Crystal & Space group & System & Functional & Remark & Result & experiment \\
\hline
ordered Ge0.25Si0.75C & P3m1 & - & HSE06@PBE & - & calculated energy gap 2.9 eV & - \\
K4ZnP2 & R-3m & (0001)-plane biaxial strain: +0.5% & HSE06@PBE & - & calculated energy gap 1.7 eV & - \\
TiIrO4 & Cmmm & +1.5% [001] uniaxial strain & DFT-PBEsol & - & unit-cell parameter a 6.385 Å; lattice parameter b 6.409 Å; lattice parameter c 3.106 Å; mass density 7.946 g/cc; average nearest-neighbor distance 1.969 Å; shortest Ir–neighbor distance in the first coordination shell 1.968 Å & - \\
HfTiC2 & P4/mmm & - & PW91 & - & E_form -0.9 eV atom⁻¹ & - \\
MnFe2Co2 & Imm2 & uniaxial [100] strain of -3%, laterally clamped & DFT-PBEsol & doubtful & density of states within about 0.2 eV of the Fermi energy 1.580 states/eV per atom; spin polarization near the Fermi level 3.06 %; maximum site-projected spin moment 1.405 μB; E_strain 11.53 meV/atom; uniaxial normal stress (compression negative) -13.01 GPa & - \\
Cd3Ga8 & Immm & - & PET-OMat-S (machine-learned potential) & - & E_form 0.1 eV atom⁻¹ & - \\
Eu2Zn2In & P4/mbm & - & PBE+U & - & volume per atom 28 Å3/atom & - \\
ordered Ta0.6Nb0.4C & Cm & - & DFT-PBEsol & - & shortest Ta–neighbor distance in the first coordination shell 2.246 Å; d_max from Ta to its first coordination shell 2.262 Å & - \\
Zr3Ag & Pm-3m & - & revPBE & - & volume per atom 22 Å3/atom & Zr3Ag (P4/mmm): volume = 20.78 Å³/atom (diffraction) \\
Nb3VO8 & P2/m & (001)-plane biaxial strain: -1.5% & SevenNet-0 (machine-learned potential) & - & E_strain 2.441 meV/atom; average in-plane stress (tensile positive) -2.103 GPa & - \\
GeSb2SeTe3 & R3m & -1.5% [11-20] uniaxial strain & rev-vdW-DF2 & - & average Poisson strain 0.500 % & - \\
NiCo3 & Pm-3m & - & DFT (LDA) & - & density of states within about 0.2 eV of the Fermi energy 1.058 states/eV per atom; ⟨vF⟩ 2.962 10⁵ m/s; spin polarization near the Fermi level -71.21 %; maximum site-projected spin moment 1.665 μB & - \\
HfNb3Si3Ge & Pm & uniaxial [010] strain of +1%, laterally clamped & WC & - & calculated energy gap 0.0 eV & - \\
hafnium germanate & Cmmm & - & PW91 & - & E_form -2.5 eV atom⁻¹ & - \\
WTiS2Te2 & P-6m2 & - & PBE+D3(BJ) & - & density of states within about 0.2 eV of the Fermi energy 0.571 states/eV per atom; spin polarization near the Fermi level 26.62 %; maximum site-projected spin moment 0.213 μB & - \\
Cs4SnGeBr12 & R-3m & sheared by +3.38% between the [1-100] and [0001] axes & DFT-PBEsol & - & me* 0.37 mₑ & - \\